Computed values

TiRuGe2O8 (Imm2)
functional: PBEsol
volume per atom: 10.1 Å³ per atom

Zn3CdS2SeTe (Cm)
functional: Stillinger-Weber (force field)
volume per atom: 23.9 Å³ per atom

Sr4ZrTi3O12 (Im-3m)
functional: SevenNet-0+D3(BJ) (machine-learned potential)
volume per atom: 12.6 Å³ per atom

Bi2Te3 (R-3m)
functional: PBE+D3(BJ)
volume per atom: 33.6 Å³ per atom
lab value: volume = 33.87 Å³/atom (diffraction)